Calculated properties

compound, space group, case, expt., theory, remark, result
zirconium palladium aluminum antimonide Zr2Pd2AlSb, "I-42d, #122", -, -, hybrid DFT (HSE06), -, mean atomic volume 20.4 A^3/atom
Pd2TlRbCs2S4, "Cm, #8", +3.38% [001]/[010] shear strain, -, DFT (r2SCAN), -, ε_s 13.0
iron titanium silicide Fe4TiSi3, "P4/mmm, #123", -, -, DFT (PBEsol), -, c33 475.9 GPa; c44 148.8 GPa; polycrystalline Poisson's ratio ν (Hill average) 0.251; polycrystalline P-wave velocity 8.191 km s⁻¹; isotropic aggregate V_S 4.725 km s⁻¹; elastic Debye temperature θ_D 709.7 K
strontium silver magnesium phosphide Sr3Ag2Mg2P4, "P-3m1, #164", -, -, hybrid DFT (HSE06), -, calculated band-gap energy 0.85 eV
nickel silicide Ni3Si2, "R-3m, #166", -, -, DFT (r2SCAN), -, lowest zone-center optical phonon frequency (negative if imaginary) 78.41 1/cm
AlIn3P3As, "Amm2, #38", biaxially strained by -1.2% in the (010) plane, -, CHGNet 0.3.0 (machine-learned potential), -, strain energy 0.822 meV atom⁻¹; ⟨σ_∥⟩ (tension positive) -0.432 GPa
rubidium thorium tin sulfide Rb2ThSnS4, "P2/m, #10", -, -, DFT (PBEsol), -, bulk modulus B 40 GPa
palladium silicide PdSi2, "Pnnm, #58", -, -, TM, -, N(E) within ~0.2 eV of E_F 0.311 states/eV per atom
platinum palladium silicide Pt4Pd3Si, "I4/mmm, #139", +3.38% [110]/[001] shear strain, -, hybrid DFT (HSE06), without LO-TO splitting, ω_max(Γ) 260 1/cm
barium bismuth niobium oxide Ba2BiNbO6, "R-3, #148", -, "Ba2BiNbO6 (double perovskite, R-3): smallest direct gap = 3.24 eV (film, UV-vis transmission and reflection)", HISS, -, calculated E_g (direct) 3.685 eV
Co4CuAgAl2 intermetallic, "Cmmm, #65", -, -, DFT (PBEsol), doubtful: it relaxed to a cell whose proportions differ from the given one's by over 8%, net magnetization 0.52 μB per atom
2H-MoTe2, P63/mmc, +1.2% shear strain between [11-20] and [0001], unstrained MoTe2 (P63/mmc): smallest direct gap = 1.06 eV (spectroscopic ellipsometry), r2SCAN+rVV10, -, calculated E_g (direct) 1.085 eV